DFT results

SCAN predicts that trigonal ScAgS2 (P3m1, #156) (remark: doubtful: it includes the strain energy of another functional's geometry) has a formation energy of -1.46 eV/atom.

PET-OMAD-S (machine-learned potential) gives CrB-type scandium monosilicide a formation energy of -0.91 eV/atom.

PET-OMat-S (machine-learned potential) gives tetragonal lanthanum aluminum germanide (I41md, #109) a formation energy of -0.71 eV/atom.

PBEsol predicts that B2 ScAg has a formation energy of -0.31 eV/atom. As measured, it has a formation enthalpy of -52.5 kJ/mol.